First-principles data

compound, space group, case, measured, theory, remark, result
ZrTiSn, P4/nmm, "(001) surface, 7.7 Å film", -, HSE12, -, vacuum work function 3.6 eV
Ca2MgO3, P-3m1, -, -, r2SCAN+D3(BJ), -, volume 12 Å³ per atom
HfZrAs2S2 (100), Imm2, thickness t = 3.6 Å, -, optB88-vdW, doubtful: it includes the strain energy of another functional's geometry, E_surf 1.1 J m-2
CoCu2Al2 (110), I4mm, thickness t = 6.3 Å, -, DFT-HSE06, doubtful, vacuum work function 4.6 eV
USiS (100), P4/nmm, thickness t = 7.4 Å, -, DFT-PBEsol, -, net magnetization 0.6 μB/atom
Ti2Rh3, -, "film with its surfaces parallel to the (001) planes, roughly 8 Å in thickness, outermost Rh sites occupied by Ir", -, DFT (LDA), -, mean density of states in a window of roughly ±0.2 eV centred on E_F 0.906 states/eV per atom
Ga3N2P (100), C2, thickness t = 10.1 Å, -, OFR2, -, ionization potential 5.5 eV
Mn2Pt6Ni, Fmmm, -, -, DFT-PBEsol, not the ground state, mean density of states in a window of roughly ±0.2 eV centred on E_F 0.931 states/eV per atom; spin polarization P close to the Fermi level 41.68 %; highest spin magnetic moment among all atomic sites 3.364 μ_B
La2AsSe, R-3m, "neutral oxygen at an interstitial site, 28-atom simulation cell, with respect to the elemental phases", -, DFT-r2SCAN, -, defect formation enthalpy ΔH_f -4.2 eV
Co2AgAl (11-20), P3m1, thickness t = 5.4 Å, -, DFT-r2SCAN, -, vacuum work function 4.2 eV
beta-tellurium(VI) oxide, -, "titanium-on-tellurium substitution, sublattice concentration 1/8", -, DFT-r2SCAN, -, net spin magnetization integrated over the cell 2 μ_B; highest spin magnetic moment among all atomic sites 0.212 μ_B
Ga2SeSTe, Cc, -, -, WC, -, optical absorption threshold at 10 per micron 2.350 eV; reflectance R at λ = 589 nm 30.82 %; RI at 589 nm 3.476; extinction coefficient at 589 nm 0.256; RI at 193 nm 1.792; extinction coefficient at 193 nm 2.026
ScZrSnC, P-3m1, "neutral Sn vacancy, 32-atom cell", -, DFT-r2SCAN, -, mean density of states in a window of roughly ±0.4 eV centred on E_F 0.404 states/eV per atom
BaFeCuGa5, C2/m, -, -, DFT-HSE06, doubtful, BaFe2Ga5–BaCu2Ga5 mixing energy (Immm endmembers as reference) -2.834 meV atom⁻¹
Li2O, Pnma, "(001) surface, 8.7 Å film", bulk Li2O (Fm-3m): band gap = 8.0 eV, DFT-PBEsol, -, theoretical band gap 2.7 eV
Sn3Bi6SbAs2, C2/m, -, -, optPBE-vdW, -, mean density of states in a window of roughly ±0.4 eV centred on E_F 0.585 states/eV per atom
BaFeP, P4/nmm, -, -, DFT-HSE06, -, theoretical band gap 0.0 eV
Ta3Nb2Au, P4/mmm, -, -, DFT (LDA), -, mean density of states in a window of roughly ±0.4 eV centred on E_F 0.980 states/eV per atom
Ni8SnAs2 (100), P-1, thickness t = 4.1 Å, -, DFT-r2SCAN, -, mean density of states in a window of roughly ±0.2 eV centred on E_F 0.833 states/eV per atom
Pd8AuSn6, R-3, -, -, DFT-PBEsol, -, cell length a 7.761 Å; c-axis length 16.34 Å; crystal density 10.29 g/cm3; mean NN distance 2.664 Å; smallest interatomic separation 2.634 Å
Ga4NP2As, Cm, "selenium-on-phosphorus substitution (site 2 of 2), sublattice concentration 1/8", -, TM, doubtful: it includes the strain energy of another functional's geometry, substitution energy E_sub 0.1 eV
WMoS3Se, -, "neutral sulfur on the tungsten site in a sheet, supercell of 36 atoms", -, HSE12, doubtful, E_vac − E_CBM 4.8 eV
RbNbAsO5Cl, P4/nmm, -, -, DFT-PBEsol, -, theoretical largest E_g near the Fermi energy 3.319 eV; theoretical highest occupied to lowest unoccupied eigenvalue gap 3.319 eV
Na2TiF6, P-31m, "neutral Ti-on-Na antisite, 27-atom cell", -, DFT-r2SCAN, -, maximum host-atom displacement Δr_max 0.290 Å
GeSiO4, Pc, "neutral O vacancy (site 4 of 4), 24-atom cell, from the pure elements", -, DFT-PBEsol, -, defect formation enthalpy ΔH_f 3.1 eV
θ-aluminum(III) oxide, -, "germanium-on-oxygen substitution (site 2 of 3), sublattice concentration 1/36", -, r2SCAN+D3(BJ)-ATM, -, net spin magnetization integrated over the cell 2 μ_B; highest spin magnetic moment among all atomic sites 0.544 μ_B
Ti4RhAg, -, "(110) film, about 8 Å thick, with Ir for the outermost Rh", -, DFT-r2SCAN, -, net magnetization 0.3 μB/atom
NiBF5, C2/c, "oxygen-on-fluorine substitution (site 1 of 3), sublattice concentration 1/20", -, DFT-r2SCAN, not the ground state, substitution energy E_sub 2.9 eV
WIr3, Pmmn, -, -, PET-OMAD-S (machine-learned potential), -, formation energy -0.3 eV per atom
CaGe2O5, P-1, -, -, WC, doubtful: it includes the strain energy of another functional's geometry, formation energy -2.1 eV per atom
CuAu-type NbIr, -, "tungsten-on-iridium substitution, sublattice concentration 1/16", -, DFT-PBEsol, doubtful, substitution energy E_sub 2.0 eV
ordered Mg0.5Zn0.5O, C222, -, Mg0.5Zn0.5O (alloy): band gap = 4.5 eV (film), DFT-HSE06, -, theoretical largest E_g near the Fermi energy 3.720 eV; theoretical highest occupied to lowest unoccupied eigenvalue gap 3.720 eV